formula, symmetry, system, experiment, theory, remark, mean atomic volume [Å³ per atom]
SnGeO4, Cmmm, -0.8% uniaxial strain along [100], -, PET-MAD-S 1.6+D3(BJ) (machine-learned potential), -, 10.6
orthorhombic titanium zirconium selenide TiZrSe4, Imma, -, TiZrSe4 (P2/m): volume 23.13 Å³/atom (diffraction), r2SCAN, -, 24.7
orthorhombic hafnium niobium nitride Hf3NbN2, Amm2, -, -, PBEsol, -, 14.6
orthorhombic nickel zinc oxide Ni4ZnO5, Immm, (001)-plane biaxial strain: +2%, -, SevenNet-0 (machine-learned potential), -, 9.8
chalcopyrite copper aluminium diselenide, I-42d, (001)-plane biaxial strain: -1.5%, unstrained CuAlSe2 (I-42d): volume 21.54 Å³/atom (diffraction), PBEsol, -, 21.1
VSnTe4, P2/m, -, -, PBE+D3(BJ), -, 27.5
tetragonal bismuth oxyselenide, I4/mmm, -, volume 18.49 Å³/atom (diffraction), LDA, -, 17.8
ferroelectric orthorhombic hafnia, -, under uniaxial strain of +2% in the [100] direction, unstrained HfO2 (P21/c): volume 11.53 Å³/atom (diffraction), PBE, -, 11.4
cubic SiGe3C4, P-43m, (111)-plane biaxial strain: +1.5%, -, PBEsol, -, 11.8
orthorhombic zirconium tin oxide ZrSnO4, Cmmm, -, -, LDA, -, 12.3
wurtzite gallium(III) phosphide, -, -, GaP (F-43m): volume 20.24 Å³/atom (diffraction), PET-MAD-S 1.6 (machine-learned potential), -, 20.2
cadmium telluride, -, -, volume 34.01 Å³/atom (diffraction), revPBE+D3(BJ), -, 34.2
orthorhombic hafnium zirconium chromium nitride HfZrCrN3, Imm2, at 8 gigapascals, -, PBEsol, doubtful, 10.4
Sc2Al3BN6, Cm, -, -, PBEsol, -, 10.7
trigonal bismuth indium gallium oxide BiInGa2O6, P-3m1, -, -, PBE, -, 13.2
RbAlSiO4, P63, -, -, SevenNet-l3i5 (machine-learned potential), -, 15.7
monoclinic Sn2Ge3Si3, Pm, (001)-plane biaxial strain: +2.4%, -, PBE, -, 26.3
hexagonal aluminum nitride, P63/mmc, under uniaxial strain of +1.5% in the [11-20] direction, unstrained AlN (P63mc): volume 10.43 Å³/atom (diffraction), revTPSS, -, 8.6
SiGe, R3m, -, -, PET-OMat-S (machine-learned potential), -, 22.0
tetragonal niobium chromium nickel germanide Nb5Cr4Ni4Ge, I4/mcm, -, -, PBE, -, 14.0
trigonal Cu-Co-Al compound Cu2CoAl, P-3m1, under uniaxial strain of +1.5% in the [0001] direction, -, EAM (force field), -, 12.7
monoclinic Co4Ge7Si, C2, under uniaxial strain of -0.75% in the [100] direction, -, PET-OMat-S (machine-learned potential), -, 14.3
orthorhombic calcium fluoride, Pnma, -, CaF2 (Fm-3m): volume 13.58 Å³/atom (diffraction), PBE, -, 12.9
cubic PTO, Pm-3m, -, PbTiO3 (P4mm): volume 12.63 Å³/atom (diffraction), r2SCAN, -, 12.2
tetragonal barium strontium tungsten oxide BaSrW2O8, I-4, -, -, LAK, -, 16.1
orthorhombic GeBi2SeTe3, Imm2, -, -, PET-OMAD-S (machine-learned potential), -, 31.6
hexagonal hafnium carbide Hf3C2, P63/mmc, -, -, r2SCAN, doubtful, 15.1
orthorhombic copper tantalum sulfide CuTaS3, Pnma, -, volume 19.80 Å³/atom (diffraction), PET-OMat-S+D3(BJ) (machine-learned potential), -, 18.9
orthorhombic magnesium cadmium zinc oxide Mg2CdZn2O5, Imm2, -, -, r2SCAN, -, 12.6
monoclinic tin germanide Sn5Ge7, C2, -, -, PBEsol, -, 24.0
orthorhombic lanthanum tungsten oxide La2WO6, P212121, under uniaxial strain of +2% in the [010] direction, "unstrained La2WO6 (Pmn21): volume 15.04 Å³/atom (298 K, diffraction)", PBEsol, -, 14.7
cubic Ti-Co-Bi compound TiCo2Bi, Fm-3m, -, -, r2SCAN, -, 14.4